Formula & Symmetry & System & Theory & Remark & Cell volume per atom [Å³/atom] & measured \\
\hline
ordered Cu2Al0.5Ga0.5S3 & Cm, No. 8 & under biaxial strain of -1.2% in the (001) plane & r2SCAN meta-GGA & - & 17.9 & - \\
ordered Ta0.25Nb0.75VAl & Pmm2, No. 25 & - & SevenNet-0 (machine-learned potential) & doubtful: it relaxed to a cell whose proportions differ from the given one's by over 8% & 15.8 & - \\
ordered Cs0.5Rb0.5KS & P4mm, No. 99 & - & WC & - & 33.8 & - \\
SrCaSn2Te4 & P2/m & - & optB86b-vdW & - & 33.7 & - \\
TiMo3 & Immm & - & HSE06 hybrid DFT & - & 15.3 & - \\
InGa3P3Sb & R3m & -0.5% biaxial strain in the (0001) plane & r2SCAN meta-GGA & - & 23.5 & - \\
RbYS2 & P63/mmc, No. 194 & - & PET-OMat-S (machine-learned potential) & - & 27.6 & RbYS2 (R-3m): volume = 26.95 Å³/atom (302 K, diffraction) \\
FeSi & Pm-3m, No. 221 & at a pressure of 12 GPa & TM & - & 9.8 & - \\
Ru2HfSi & P4/mmm & - & DFT-LDA & - & 14.1 & - \\
Co2FeSi & Fm-3m & -1.2% uniaxial strain along [001] & r2SCAN meta-GGA & - & 10.9 & - \\
Li2AgAl & F-43m & - & optPBE-vdW & - & 15.8 & volume = 16.00 Å³/atom (diffraction) \\
LiYPdPb & F-43m & - & MS2 & - & 19.3 & - \\
MoRu2IrAl2 & I4mm, No. 107 & - & HSE06 hybrid DFT & - & 13.5 & - \\
ZrSi7 & Fm-3m, No. 225 & - & DFT (PBEsol) & - & 14.9 & - \\
TiNi2 & Cmcm, No. 63 & uniaxial strain ε = +2% along [010] & HISS & - & 12.0 & - \\
Cu2AgVTe4 & P-42m & - & AM05 & - & 27.5 & - \\
Ni2C & Pnnm, No. 58 & - & HISS & - & 9.2 & - \\
CaPdO3 & C2/m, No. 12 & - & r2SCAN meta-GGA & - & 12.6 & - \\
ZB InP & - & - & DFT-LDA & - & 24.9 & volume = 25.03 Å³/atom (diffraction) \\
TaPtAl & F-43m, No. 216 & uniaxial strain ε = -1.2% along [110] & EAM (force field) & - & 19.0 & - \\
W2GaC & P63/mmc, No. 194 & at a pressure of 4.5 GPa & DFT (PBEsol) & - & 12.8 & - \\
B2AsN & P-4m2 & +1.5% biaxial strain in the (001) plane & SG4 & - & 9.6 & - \\
zinc-blende ZnSe & F-43m, No. 216 & - & DFT (PBEsol) & - & 22.3 & volume = 22.76 Å³/atom (diffraction) \\
BaCdOPo & P63mc, No. 186 & - & r2SCAN meta-GGA & - & 29.7 & - \\
ZnV2O6 & Amm2 & at 2 GPa & r2SCAN meta-GGA & - & 14.4 & ZnV2O6 (C2) at ambient pressure: volume = 11.07 Å³/atom (diffraction) \\
LaZr2Ir2 & I4/mmm & at 3 GPa & DFT (PBEsol) & - & 21.8 & - \\
Al2AgCu5 & P4/mmm, No. 123 & - & MS1 & - & 12.7 & - \\
W10AgAu & C2/m & - & r2SCAN meta-GGA & - & 16.1 & - \\
NaBaCaAgBr6 & R3, No. 146 & - & DFT-LDA & - & 29.8 & - \\
AgMnInTe3 & P1 & - & DFT (PBEsol) & - & 31.6 & - \\
Cs3BrI2 & P-3m1 & - & HSE12 & - & 56.0 & - \\
ZnInGe3 & Cm, No. 8 & - & PET-OMAD-S (machine-learned potential) & - & 20.5 & - \\